Computed values

tetragonal HfTi₄ZrN₆ (P4/mmm); DFT (PBEsol) (remark: without LO-TO splitting); highest-frequency Γ mode without LO–TO splitting 615 1/cm
tetragonal BaInGaTe₄ (P4̄2m); DFT (r2SCAN) (remark: without LO-TO splitting); highest-frequency Γ mode without LO–TO splitting 216 1/cm
B1 RbCl; DFT (r2SCAN) (remark: without LO-TO splitting); highest-frequency Γ mode without LO–TO splitting 119 1/cm [measured: RbCl (Fm-3m): highest zone-centre phonon = 118 cm⁻¹ (film, far-infrared transmission)]
SrO (P42/mnm); DFT (r2SCAN) (remark: without LO-TO splitting); highest-frequency Γ mode without LO–TO splitting 439 1/cm [measured: SrO (Fm-3m): highest zone-centre phonon = 224.2 cm⁻¹ (TO mode)]